First-principles data

LiNbO3-type ZnTiO3 [R3c]
functional: r²SCAN
in-plane electron effective mass m*$_{ab}$: 3.6 m₀
electron effective mass m$_{e}$* along the c direction: 2.3 m₀

PdTe2 [Pa-3]
functional: r²SCAN
plasma frequency ω$_{p}$: 3.14 eV
Fermi velocity v$_{F}$ (rms): 4.39 ×10⁵ m/s
electrical resistivity times electron MFP: 24.4 ×10⁻¹⁶ Ω m²
expt.: PdTe2 (P-3m1): plasma energy = 4.5 eV (roughly, in the basal plane, at a low temperature, from the optical conductivity's spectral weight, on a single crystal)

MnSc$_{2}$HfS$_{6}$ [R3, No. 146]
functional: HSE06
theoretical direct gap E$_{g}$^dir: 2.57 eV
theoretical band gap in the presence of spin-orbit coupling: 2.42 eV

BaYGa$_{3}$O$_{7}$ [Cmm2, No. 35]
functional: r²SCAN
b-axis hole effective mass: 3.6 m₀
hole effective mass along the a axis: 15 m₀
c-axis hole effective mass: 30 m₀

Na$_{2}$CrTi$_{3}$(PO$_{4}$)$_{6}$ [P1, No. 1]
functional: r2SCAN+U
V$_{zz}$(Cr): -7.39 ×10²¹ V/m²
asymmetry parameter of the electric field gradient at Cr: 0.77
magnitude of the Cr quadrupole coupling constant: 26.8 MHz
highest NQR transition frequency for Cr: 14.7 MHz

ScZr3Pt2 [Pmc21]
functional: r²SCAN
reflectance at 450 nm: 46 %
reflectance at 550 nm: 47 %
reflectance at 633 nm: 50 %
reflectance at 650 nm: 51 %

ZnTeO$_{4}$ [Pbcn, No. 60]
functional: r²SCAN
Te–O nearest-neighbor distance: 1.87 Å
Zn–O nearest-neighbor distance: 2.03 Å

EuBiV2O8 [I-4m2]
functional: r²SCAN
formation enthalpy: -2.55 eV/atom

Y$_{2}$Ir$_{3}$PdGe$_{4}$ [P-4m2, No. 115]
functional: r²SCAN
lightness in the CIE L*a*b* color space: 76
a*: 2
CIELAB b*: 10
metric chroma C*$_{ab}$: 11

RuScCa2O6 [P21/c, No. 14]
functional: r²SCAN
electron effective mass along b: 0.59 m₀
electron effective mass along a: 0.83 m₀

Sc$_{2}$NbRu$_{5}$B$_{2}$ [P4/mbm, No. 127]
functional: r²SCAN
unscreened free-carrier plasma energy ħω_p: 3.92 eV
lowest principal unscreened plasma frequency: 2.98 eV
lowest plasmon energy: 11.64 eV
solar energy absorption of an opaque layer: 45 %
visible light transmission (VLT) through a 10 nm film: 17 %
width of the photon-energy range with hyperbolic dispersion: 0.00 eV

UOs$_{2}$ [P6$_{3}$/mmc, No. 194]
functional: r²SCAN
average interband contribution to Im(ε) in the 800–2500 nm range: 70

Pd8Au2Ge [C2/m]
functional: r²SCAN
interband part of Im ε(ω) at a photon energy of 3 eV: 11
interband part of Im ε(ω) at a photon energy of 5 eV: 5.4

RaLaCuS$_{3}$ [Cmcm, No. 63]
functional: HSE06
theoretical direct gap E$_{g}$^dir: 2.58 eV
theoretical band gap in the presence of spin-orbit coupling: 2.32 eV
theoretical direct band gap with SOC: 2.58 eV

MnNiZn$_{2}$ [Fm-3m, No. 225]
functional: r²SCAN
σ$_{abs}$/V for a small spherical nanoparticle in water at λ = 400–700 nm: 20 μm²/μm³
σ$_{abs}$/V for a small spherical nanoparticle in water at λ = 700–1350 nm: 8.3 μm²/μm³

K$_{2}$Cd$_{2}$SeS$_{2}$ [C2/m, No. 12]
functional: r2SCAN+rVV10 shifted to the HSE06 gap
long-wavelength refractive index: 2.14
electronic part of the relative permittivity (ε$_{el}$): 4.58
refractive index at 589 nm: 2.30
static electronic birefringence: 0.227
birefringence at a wavelength of 589 nm: 0.311
lowest photon energy with direct absorption coefficient α$_{dir}$ ≥ 1 μm⁻¹: 2.19 eV